Calculated properties

r²SCAN gives the Pt-Hg compound PtHg₂ [P4/mmm, No. 123] a V/N of 22.3 A^3/atom. Experiment gives it a volume of 21.33 Å³/atom (diffraction).
RPBE gives europium tungsten oxide (Eu₂W₃O₁₂) [C2/c, No. 15] a V/N of 15.5 A^3/atom. In experiments on it, the volume is 13.89 Å³/atom (diffraction).
AM05 predicts that Rb₂TeI₆ [Fm3̄m, No. 225] has a V/N of 45.9 A^3/atom.
LAK gives potassium vanadium oxide (KV₄O₁₀) [Cmcm, No. 63] a V/N of 13.4 A^3/atom. In experiments on it, the volume is 13.26 Å³/atom (diffraction).
revPBE+D3 gives Ba₆SbB₃S₁₂ [P2₁/c, No. 14] a V/N of 24.8 A^3/atom. Measurements on it find a volume of 25.59 Å³/atom (293 K, diffraction).
BEEF-vdW gives orthorhombic Bi₂WO₆ [Pca2₁, No. 29] a V/N of 14.9 A^3/atom. Experiment gives it a volume of 13.53 Å³/atom (296 K, diffraction).
HSE06+D3 predicts that europium magnesium antimonide (EuMg₂Sb₂) [P3̄m1, No. 164] has a V/N of 28.0 A^3/atom. In experiments on EuMg2Sb2 (P-3m1), the volume is 29.49 Å³/atom (diffraction).
vdW-DF-cx predicts that Nowotny–Juza LiZnP has a V/N of 15.5 A^3/atom. Experiment gives it a volume of 16.08 Å³/atom (diffraction).